CdCl2-type NiCl₂; r2SCAN+U+rVV10; calculated density: 3.60 g/cc; E_compound − E_competing phases: -432 meV atom⁻¹; vs observed: density 3.55 g/cm³ (hexagonal, 298 K)
LaCo₃ (R3̄m); DFT (PBE); heat of formation: -0.07 eV per atom
Te₆BrCl₂ (Cm), start: r²SCAN; GW (G0W0@r2SCAN); calculated bandgap energy: 1.06 eV
NpZrF₈ (I4₁22); r2SCAN meta-GGA; calculated bandgap energy: 1.53 eV
CrTi(BO₃)₂ (R3̄); r2SCAN+U; calculated density: 3.98 g/cc; E_compound − E_competing phases: -2 meV atom⁻¹
LiSr₂Fe₂N₃ (C2/c); DFT (PBE); heat of formation: -0.57 eV per atom
KCa₂Fe₄As₄F₂ (I4/mmm); r2SCAN meta-GGA; heat of formation: -1.37 eV per atom
Lu₂IrIn (Fm3̄m); r2SCAN meta-GGA; atomic volume: 21.2 A^3/atom
Pr₈Mn₇O₂₄ (P1̄); r2SCAN+U (remark: 4f moments left out); max. atomic moment: 3.38 Bohr magnetons; saturation magnetization: 0.63 T; magnitude of the spin polarization at the Fermi level: 100 %; E(lowest non-FM order) − E(FM): 35 meV per magnetic atom
verbeekite (PdSe₂); optB86b-vdW; net magnetic moment μ: 0.00 Bohr magnetons per atom
Na₄ZnAs₂ (R3̄m); r2SCAN+rVV10; atomic volume: 26.3 A^3/atom
LiTbO₂ (C2/m); HSE06 hybrid DFT (remark: 4f levels left out); calculated bandgap energy: 5.84 eV
CoNb₃S₆ (P6₃22); r2SCAN meta-GGA; heat of formation: -1.20 eV per atom
CrV₂O₆ (Pc); r2SCAN+U; max. atomic moment: 2.33 Bohr magnetons; saturation magnetization: 0.52 T; E(lowest non-FM order) − E(FM): 1.2 meV per magnetic atom
TaReB (Cmcm); DFT (PBE); net magnetic moment μ: 0.00 Bohr magnetons per atom
Cs₂NaLaP₂ (P4̄m2); r2SCAN meta-GGA; atomic volume: 34.7 A^3/atom
Zr₂N₂Se (P3̄m1), (0001)-oriented surface, against: water; band alignment in DD-RSH-CAM (as a correction to r2SCAN); DD-RSH-CAM driving force for photocatalytic hydrogen evolution at pH 7: -0.32 eV; energy of the water oxidation level at pH 7 relative to the DD-RSH-CAM valence band maximum: 0.27 eV; lesser of the H₂ and O₂ evolution margins in neutral water calculated with DD-RSH-CAM: -0.32 eV
TlHg₂ScF₆ (Pmmm); r2SCAN+rVV10; calculated density: 7.41 g/cc; E_compound − E_competing phases: 51 meV atom⁻¹; atomization energy per atom: 3.95 eV per atom
LaBSe₃ (Pna2₁); DFT (PBE); heat of formation: -1.06 eV per atom
ε-Ag₂V₄O₁₁; HSE06 hybrid DFT; calculated bandgap energy: 2.35 eV; vs observed: Ag2V4O11 (C2/m): band gap 2.0 eV (nanostructure, diffuse reflectance)
MgV₄O₅ (I4/m); r2SCAN+U; atomic volume: 9.9 A^3/atom
U3Sb2N3 (P4/nmm); r2SCAN meta-GGA (remark: the magnetic order is undecided); max. atomic moment: 1.51 Bohr magnetons; saturation magnetization: 0.37 T; magnitude of the spin polarization at the Fermi level: 92 %; E(lowest non-FM order) − E(FM): 1 meV per magnetic atom
Ru2CrGe (Fm-3m); r2SCAN meta-GGA; heat of formation: -0.30 eV per atom
MgFe(SO₄)₂ (C2/m); r2SCAN+U; calculated density: 3.33 g/cc; E_compound − E_competing phases: -3 meV atom⁻¹